First-principles data

Formula, Space group, System, lab value, Theory, Remark, Result
LaFeCN, P4/nmm, "substitutional Mn impurity at the Fe site, 1 in 8", -, PBEsol+DMFT, -, largest lasting moment of a d shell in the paramagnet 1.266 μB; largest instantaneous moment of a d shell 2.326 μB
GaN, P4_2/mnm, "neutral Ga vacancy, 32-atom cell", -, r2SCAN+rVV10, -, net spin moment of the cell 3 μB; largest spin moment on one atom 0.583 μB
Ti4MoCu3, P4/mmm, "substitutional Nb impurity at the Mo site, 1 in 4", -, vdW-DF, -, density of states within about 0.4 eV of the Fermi level 1.076 states/eV per atom; spin polarisation near the Fermi level 3.39 %; net spin moment of the cell 7.907 μB; largest spin moment on one atom 0.748 μB
Ru2NiAgAl6, Amm2, "neutral Ru vacancy (next to 1 Ag, 9 Al and 4 Ru), 30-atom cell, from the pure elements", -, DFT-r2SCAN, -, formation energy 2.1 eV
AuCu6Sn5, P-6m2, "neutral Cu vacancy (site 2 of 3), 36-atom cell", -, DFT-r2SCAN, -, density of states within about 0.4 eV of the Fermi level 0.359 states/eV per atom
YPd3Se4, Pm-3n, "neutral Pd-on-Se antisite, 32-atom cell", -, r2SCAN+rVV10, -, calculated gap between filled and empty levels 0.000 eV
Sc2ZrGa9, P4/mmm, "neutral B in an interstitial position, 48-atom cell, from the pure elements", -, DFT-r2SCAN, -, formation energy 2.0 eV
MnZn3Te4, P-42m, "substitutional Bi impurity at the Te site, 1 in 16", -, DFT-HSE06, -, calculated widest gap near the Fermi level 1.363 eV; calculated gap between filled and empty levels 0.000 eV; net spin moment of the cell 1 μB; largest spin moment on one atom 4.424 μB
Mg6Ga5N, R-3c, -, -, PET-OMat-S (machine-learned potential), -, bulk modulus 47 GPa
Ag2ZnF5, Cc, "substitutional In impurity at the Zn site, 1 in 4", -, GAM, "doubtful: the average over energy may be far from the value at the Fermi level itself, and can even change the other way", density of states within about 0.4 eV of the Fermi level 0.473 states/eV per atom
Mg3Cd2HgTe6, P3m1, "substitutional Li impurity at the Hg site, 1 in 4", -, DFT-HSE06, -, calculated widest gap near the Fermi level 1.639 eV; calculated gap between filled and empty levels 0.000 eV
ScPd2In7 (100), I4/mmm, 6.8 Å film, -, DFT-r2SCAN, -, mean distance to the nearest neighbour 2.804 Å; distance between the film's outermost nuclei 5.280 Å; shortest distance between two atoms 2.614 Å
Fe2Co5Ni2Si, P4/mmm, "(110) surface, 6.9 Å film", -, DFT-PBEsol, -, surface energy 2.6 J/m2
Mg2SeTe, R-3m, -, -, DFT (LDA), -, mean electron effective mass 0.24 m_e
SrIrSi, P4/nmm, "(100) surface, 10.2 Å film", -, DFT-r2SCAN, -, surface energy 1.2 J/m2
Al8PAs3Sb4, Pm, "neutral Al vacancy (site 5 of 8), 32-atom cell", -, vdW-DF-cx, doubtful, net spin moment of the cell 1.069 μB
Co4CN, Fdd2, -, -, DFT-r2SCAN, -, density 8.091 g/cm³; mean distance to the nearest neighbour 1.872 Å; lattice constant a 8.554 Å; lattice constant b 8.870 Å; lattice constant c 5.664 Å; mean distance from N to its 6 nearest neighbours 1.872 Å
Rb3As2 (110), C2/c, 12.6 Å film, -, DFT-PBEsol, -, surface energy 0.2 J/m2
HfTeSe4, C2/m, "sheet, 3 layers", -, r2SCAN+D3(BJ), -, calculated smallest direct gap 0.950 eV
GaAl4AsSb4, Imm2, "(100) surface, 4.3 Å film", -, DFT-HSE06, -, electron affinity 3.5 eV
YWAs3, P2_1/m, -, -, DFT-r2SCAN, -, mean distance from W to its 5 nearest neighbours 2.466 Å
BaZrN2, I-42d, -, -, DFT-PBEsol, -, bulk modulus 86 GPa
ZrPd2Sb, P6_3/mmc, -, -, DFT-r2SCAN, -, lattice constant a 4.450 Å; lattice constant c 8.715 Å
Sn5Si2Ge7, R3m, -, -, GAM, -, density of states within about 0.4 eV of the Fermi level 0.073 states/eV per atom
CoAsS (010), Pmn2_1, 13.6 Å film, -, vdW-DF2, -, density of states within about 0.2 eV of the Fermi level 0.210 states/eV per atom
NbW3Mo2, Imma, -, -, vdW-DF3-opt2, doubtful: it includes the strain energy of another functional's geometry, formation energy -0.1 eV/atom
Cs2NaFeCl6, I4/mmm, "substitutional S impurity at the Cl site, 1 in 18", "undoped Cs2NaFeCl6 (cubic ordered double perovskite, Fm-3m): band gap 2.48 eV (single crystal, 90 K, optical absorption)", AM05, -, calculated widest gap near the Fermi level 0.392 eV; calculated gap between filled and empty levels 0.392 eV
Ba3Hf2O7, I4/mmm, "Ca substituting for Ba (9-fold site), 1 in 6", -, DFT-r2SCAN, -, lattice constant a 4.151 Å; lattice constant c 21.43 Å; change in volume per atom -2.061 %
Hg2ZnSe3, P3m1, "(11-20) surface, 4.2 Å film", -, DFT-r2SCAN, -, ionization energy 5.7 eV
TaBSe, R-3m, "sheet, 1 layer", -, rVV10, -, cleavage energy 0.5 J/m2
In4GaAlAs6, Pm, "neutral Al interstitial, 24-atom cell, from the pure elements", -, OFR2, doubtful: it includes the strain energy of another functional's geometry, formation energy 1.9 eV
SrFe2PAs, I4mm, "Ga substituting for As, 1 in 5", -, SCAN+rVV10, -, substitution energy 1.4 eV